First-principles data

Crystal & Symmetry & System & Theory & Remark & Result & expt. \\
\hline
Au3 In1 Ni3 Sn1 & Pmm2 & - & DFT-PBEsol & - & a-axis lattice constant 2.917 Å; cell length b 7.567 Å; c-axis length 6.031 Å; density 12.48 g cm⁻³; mean nearest-neighbour (NN) spacing 2.525 Å & - \\
ordered FeSe$_{0.5}$Te$_{0.5}$ & Pmmn & -2.4% [001] uniaxial strain & DFT-PBEsol & - & a-axis lattice constant 3.902 Å; cell length b 4.960 Å; c-axis length 6.512 Å; density 8.385 g cm⁻³; mean nearest-neighbour (NN) spacing 2.460 Å; minimum first-shell coordination distance d$_{min}$ of Se 2.414 Å & - \\
CrSi2-type tantalum digermanide & - & - & DFT-r2SCAN & - & a-axis lattice constant 4.972 Å; c-axis length 6.741 Å; density 11.26 g cm⁻³; mean nearest-neighbour (NN) spacing 2.659 Å; minimum first-shell coordination distance d$_{min}$ of Ta 2.673 Å; longest Ta bond length in the first coordination shell 2.897 Å & a = 4.95, c = 6.74 Å (hexagonal), density 11.392 g/cm³ (CrSi2 type, X-ray density) \\
ordered Hf$_{0.5}$Zr$_{0.5}$S$_2$ & P$\bar{3}$m1 & (0001) plane strained biaxially by +1.2% & PBE+D3(BJ) & - & a-axis lattice constant 3.660 Å; c-axis length 22.83 Å; density 4.991 g cm⁻³; mean nearest-neighbour (NN) spacing 2.555 Å; minimum first-shell coordination distance d$_{min}$ of Zr 2.562 Å; longest Zr bond length in the first coordination shell 2.562 Å & - \\
Cd1 S3 Sn1 & R3m & +3% [1$\bar{1}$00] uniaxial strain & PBE+D3(BJ) & - & a-axis lattice constant 3.920 Å; c-axis length 25.09 Å; density 4.991 g cm⁻³; mean nearest-neighbour (NN) spacing 2.559 Å; minimum first-shell coordination distance d$_{min}$ of S 2.452 Å; longest S bond length in the first coordination shell 3.366 Å & - \\
Hf2ZrTiO8 & I-42m & - & DFT-PBEsol & - & a-axis lattice constant 5.006 Å; c-axis length 10.35 Å; density 7.994 g cm⁻³; mean nearest-neighbour (NN) spacing 1.975 Å & - \\
Au3AsS3 & R3c & - & DFT-PBEsol & doubtful & a-axis lattice constant 10.55 Å & - \\
zirconium disulfide & Pca2$_1$ & -1.5% [100] uniaxial strain & DFT-PBEsol & - & a-axis lattice constant 6.280 Å; cell length b 6.049 Å; c-axis length 6.114 Å; density 4.442 g cm⁻³; mean nearest-neighbour (NN) spacing 2.506 Å; minimum first-shell coordination distance d$_{min}$ of Zr 2.455 Å & unstrained ZrS2 (hexagonal, P-3m1): density 3.82 g/cm³ (298 K) \\
Cr1 Mn3 Zn4 & P4/mmm & - & DFT-PBEsol & not the ground state & a-axis lattice constant 5.906 Å; c-axis length 2.956 Å; density 7.704 g cm⁻³; mean nearest-neighbour (NN) spacing 2.555 Å & - \\
Cd1 Ge2 Hg1 Sr4 & R$\bar{3}$m & - & DFT-PBEsol & - & a-axis lattice constant 5.460 Å; c-axis length 26.76 Å; density 5.830 g cm⁻³; mean nearest-neighbour (NN) spacing 3.332 Å; minimum first-shell coordination distance d$_{min}$ of Hg 3.324 Å; longest Hg bond length in the first coordination shell 3.336 Å & - \\
Ag4 Cu1 Ni1 Sn2 & Pm & (010) plane strained biaxially by -1.2% & DFT-PBEsol & - & a-axis lattice constant 4.895 Å; cell length b 4.606 Å; c-axis length 5.786 Å; density 10.07 g cm⁻³; mean nearest-neighbour (NN) spacing 2.764 Å; minimum first-shell coordination distance d$_{min}$ of Sn 2.744 Å & - \\
theta-alumina & C2/m & (001) plane strained biaxially by -3% & DFT-PBEsol & - & a-axis lattice constant 11.46 Å; cell length b 2.832 Å; c-axis length 5.753 Å; density 3.742 g cm⁻³; mean nearest-neighbour (NN) spacing 1.778 Å; minimum first-shell coordination distance d$_{min}$ of Al 1.744 Å & Al2O3 (C2/m): a = 11.854, b = 2.904, c = 5.622 Å (neutron powder diffraction, on the paper's own axes); unstrained Al2O3 (θ, C2/m): density 3600 kg/m³ (approximate value) \\
O14 P4 Ti1 V1 & P1 & (001) plane strained biaxially by +1% & DFT-PBE & - & a-axis lattice constant 4.939 Å; cell length b 7.026 Å; c-axis length 8.045 Å; density 2.750 g cm⁻³; mean nearest-neighbour (NN) spacing 1.579 Å; minimum first-shell coordination distance d$_{min}$ of O 1.520 Å & - \\
Ge2 Hf1 O6 Zr1 & Pmm2 & - & DFT-r2SCAN & - & a-axis lattice constant 4.015 Å; cell length b 8.035 Å; c-axis length 4.275 Å; density 6.151 g cm⁻³; mean nearest-neighbour (NN) spacing 2.045 Å & - \\
Mo2 Ta1 & Fmmm & (001) plane strained biaxially by +0.75% & DFT-PBE & - & a-axis lattice constant 3.229 Å; cell length b 4.631 Å; c-axis length 13.37 Å; density 12.39 g cm⁻³; mean nearest-neighbour (NN) spacing 2.722 Å; minimum first-shell coordination distance d$_{min}$ of Mo 2.692 Å & - \\
Ag2 Ga2 S3 Se1 & P1 & - & DFT-PBEsol & - & a-axis lattice constant 5.665 Å; cell length b 5.766 Å; c-axis length 6.650 Å; density 5.073 g cm⁻³; mean nearest-neighbour (NN) spacing 2.356 Å & - \\
Hf1 O6 Sn1 Zr1 & P3m1 & under 5 GPa pressure & DFT-PBE & - & a-axis lattice constant 3.554 Å; c-axis length 8.985 Å; density 8.186 g cm⁻³; mean nearest-neighbour (NN) spacing 2.187 Å; minimum first-shell coordination distance d$_{min}$ of Zr 2.189 Å; longest Zr bond length in the first coordination shell 2.266 Å & - \\
rhombohedral perovskite lanthanum aluminate & - & - & DFT-PBEsol & - & a-axis lattice constant 5.353 Å; c-axis length 13.04 Å; density 6.583 g cm⁻³; mean nearest-neighbour (NN) spacing 2.016 Å & a = 3.791 Å (rhombohedral perovskite, pseudocubic cell), density 6.51 g/cm³ (pseudocubic perovskite, single crystal, 298 K) \\
AlSb & F-43m & - & DFT-PBE & - & a-axis lattice constant 6.232 Å; density 4.082 g cm⁻³; mean nearest-neighbour (NN) spacing 2.699 Å; minimum distance from Al to any other atom 2.699 Å & a = 6.13 Å (single crystal, 300 K), density 4.26 g/cm³ (cubic, 298 K) \\
In4Ga3P2As5 & R3m & - & DFT-PBE & - & a-axis lattice constant 4.195 Å; c-axis length 72.31 Å; density 4.996 g cm⁻³; mean nearest-neighbour (NN) spacing 2.536 Å; minimum first-shell coordination distance d$_{min}$ of Ga 2.481 Å; longest Ga bond length in the first coordination shell 2.545 Å & - \\
C1 Li4 O6 Ti1 & C2 & (001) plane strained biaxially by -1% & DFT-r2SCAN & - & a-axis lattice constant 9.488 Å; cell length b 5.331 Å; c-axis length 5.650 Å; density 2.575 g cm⁻³; mean nearest-neighbour (NN) spacing 1.655 Å; minimum first-shell coordination distance d$_{min}$ of O 1.270 Å & - \\
Fe2CoPd & Pmmm & -0.5% biaxial strain in the (010) plane & DFT-PBEsol & - & a-axis lattice constant 2.700 Å; cell length b 5.708 Å; c-axis length 9.450 Å; density 9.477 g cm⁻³; mean nearest-neighbour (NN) spacing 2.444 Å; minimum first-shell coordination distance d$_{min}$ of Co 2.447 Å & - \\
tetragonal indium monotelluride & - & - & DFT-r2SCAN & - & a-axis lattice constant 8.601 Å; c-axis length 7.211 Å; density 6.037 g cm⁻³; mean nearest-neighbour (NN) spacing 3.025 Å & a = 8.437, c = 7.139 Å (TlSe type, tetragonal), density 6.29 g/cm³ (tetragonal) \\
magnesium metasilicate ilmenite & - & - & DFT-PBEsol & - & a-axis lattice constant 4.746 Å; c-axis length 13.59 Å; density 3.772 g cm⁻³; mean nearest-neighbour (NN) spacing 1.817 Å; minimum first-shell coordination distance d$_{min}$ of Si 1.772 Å; longest Si bond length in the first coordination shell 1.831 Å & a = 4.729, c = 13.561 Å (single crystal, single-crystal X-ray diffraction), density 3.81 g/cm³ (ilmenite) \\